NiTi2 [Fm-3m]
functional: GGA-PBEsol
volume: 16.0 Å³/atom
experimental value: NiTi2 (Fd-3m): volume = 14.94 Å³/atom (diffraction)

LuNi2 Laves phase [Fd-3m], +1.6% uniaxial strain along [001]
functional: PET-OMAD-S (machine-learned potential)
volume: 14.3 Å³/atom
experimental value: unstrained LuNi2 (Fd-3m): volume = 14.69 Å³/atom (diffraction)

MgCdZn2S4 [P3m1, #156]
functional: MACE-MPA-0 (machine-learned potential)
volume: 22.4 Å³/atom

Ga6P5As [Pmm2, #25]
functional: GGA-PBE
volume: 21.3 Å³/atom

PtPb3P2 [P1]
functional: PET-OMat-S (machine-learned potential)
volume: 26.5 Å³/atom

PtNiSi [F-43m, #216]
functional: GGA-PBEsol
volume: 14.2 Å³/atom

TaSi2C3 [P3m1]
functional: GGA-PBE
volume: 11.8 Å³/atom

NaSr2LaTi4O12 [P-42m, #111], +1.6% biaxial strain in the (001) plane
functional: PET-OMat-S (machine-learned potential)
volume: 12.3 Å³/atom

BaCl2 [Pnma]
functional: GGA-PBEsol
volume: 28.2 Å³/atom
experimental value: volume = 29.24 Å³/atom (diffraction)

NaLaO2 [I41/amd]
functional: GGA-PBE
volume: 16.7 Å³/atom

ordered Mo0.25W0.75S2 [R3m, #160], -2.25% biaxial strain in the (0001) plane
functional: PBE+D3(BJ)
volume: 16.7 Å³/atom

ordered Mg2Si0.5Ge0.5 [P4/mmm, #123], +1.5% uniaxial strain along [100]
functional: PET-MAD-S 1.6+D3(BJ) (machine-learned potential)
volume: 21.1 Å³/atom

PbGeO2 [P4/nmm, #129]
functional: LDA
volume: 16.1 Å³/atom

ordered MgS0.2Te0.8 [R3m, #160]
functional: GGA-PBE
volume: 32.0 Å³/atom

Rb2PdTe2 [Immm, #71], +1.5% biaxial strain in the (001) plane
functional: LDA
volume: 33.0 Å³/atom

wurtzite InN
functional: GGA-PBEsol
volume: 15.5 Å³/atom
experimental value: volume = 15.39 Å³/atom (diffraction)